DFT results

With WC, we obtain for Ru (at 9 GPa) a calculated band gap of 0.00 eV. As measured, Ru (P63/mmc) at ambient pressure has a band gap of 0 eV (a metal, no gap).
Calculations on rock-salt ScAs (-1% biaxial strain in the (001) plane) with PET-OMAD-S (machine-learned potential) yield an energy relative to the unstrained cell of 2.910 meV/atom and a mean in-plane stress, positive in tension of -2.416 GPa.